DFT results

Sn₃S₂Se (P3̄m1); MACE-MPA-0 (machine-learned potential); formation energy -0.41 eV per atom
spinel Ga2ZnO4 (Fd-3m); LDA (remark: doubtful: it includes the strain energy of another functional's geometry); formation energy -2.03 eV per atom
Mn2FeCo (P4/mmm); optB88-vdW; formation energy 0.04 eV per atom
Au2AlGaSSe3 (P3m1); LDA (remark: doubtful: it includes the strain energy of another functional's geometry); formation energy -0.18 eV per atom
PtSSe (P3m1), P3m1 ordering, 25% unlike pairs; PBE+D3(BJ); formation energy -0.41 eV per atom
Eu₃Co₃Sb₄ (I4̄3d); PBE+U; formation energy -0.34 eV per atom
silver sulfide (Pn3̄m); PBE (remark: doubtful: it includes the strain energy of another functional's geometry); formation energy -0.05 eV per atom; vs lab value: Ag2S (P21/c): formation enthalpy = -32 kJ/mol (298 K, thermochemical tables)
BeBi₂TiO₆ (P4mm); LDA (remark: doubtful: it includes the strain energy of another functional's geometry); formation energy -2.32 eV per atom